Compound & Space group & Case & Theory & Remark & Calculated band gap [eV] & experiment \\
\hline
HZnOF & #31 & - & DFT-r2SCAN & - & 3.36 & HZnOF (Pna21): optical gap = 3.25 eV (298 K, indirect transition assumed, UV-Vis Tauc plot) \\
BaCdAsF & #129 & -0.75% uniaxial strain along [001] & DD-RSH-CAM & - & 1.87 & - \\
CrSCl & P3m1 & at 4 GPa & DFT-HSE06 & - & 2.67 & - \\
C$_{13}$H$_{10}$N$_{4}$S$_{5}$ & #5 & at 0.5 GPa & rVV10 & - & 0.43 & - \\
U$_{2}$Rh$_{2}$Ga & #127 & - & rMS-RPBEl & - & 0.00 & - \\
niobium disulphide & #194 & started as P63/mmc & HISS & - & 0.00 & NbS2 (phase not stated): band gap = 0 eV (a metal, no gap) \\
MnRuNi2Al4 & P4/mmm & - & DFT-HSE06 & - & 0.00 & - \\
Mg4La4BiAs3O2 & Amm2 & on the lattice of Mg4La4BiSb3O2 & DFT-r2SCAN & - & 0.00 & - \\
In$_{5}$AlAs$_{4}$Sb$_{2}$ & #25 & - & DFT-HSE06 & - & 0.45 & - \\
Sn$_{2}$PSe$_{2}$ & #166 & +1.6% uniaxial strain along [11-20], other dimensions held & r2SCAN+D3(BJ) & - & 0.00 & - \\
lithium orthoantimonate & #12 & - & DD-RSH-CAM & - & 6.09 & - \\
TaTcIrAl & P4/nmm & - & optB88-vdW & - & 0.00 & - \\
C16H8Br2N2O2 & P21/c & - & DFT (LDA) & - & 0.88 & C16H8Br2N2O2 (P21/c): optical gap = 1.7 eV (film, UV-vis absorption edge) \\
Sc$_{4}$IrCu$_{2}$Zn & #166 & - & DFT-HSE06 & - & 0.00 & - \\
Zr$_{2}$STe$_{3}$ & #6 & on the lattice of Ti2STe3 & DFT-HSE06 & - & 0.00 & - \\
Sn6Pb5Si5 & P3m1 & on the lattice of Sn6Ge5Si5 & DFT-HSE06 & - & 0.00 & - \\
TiNbCo$_{6}$ & #225 & - & DFT-PBEsol & - & 0.00 & - \\
Ti2AsPSe8 & C2/m & -2.4% biaxial strain in the (001) plane & mBEEF & - & 0.00 & - \\
AgCd$_{2}$AlSe$_{4}$ & #8 & +3% uniaxial strain along [100] & DFT-PBEsol & doubtful: the gap is so narrow that the bands may be crossed or inverted & 0.12 & - \\
CsRbMg$_{2}$SbP & #164 & - & DFT-HSE06 & - & 1.15 & - \\
MgCdSn$_{4}$O$_{6}$ & #6 & -2% biaxial strain in the (001) plane & PBEsol+D3(BJ) & - & 0.00 & - \\
FeNb$_{2}$S$_{6}$ & #9 & - & mTASK & - & 0.00 & - \\
MnIn$_{2}$S$_{2}$Se$_{2}$ & #5 & spins up-up-down & DFT (LDA) & - & 0.62 & - \\
B$_{5}$P$_{2}$AsSb$_{2}$ & #160 & R3m order with 25% unlike pairs & DFT-HSE06 & - & 1.01 & - \\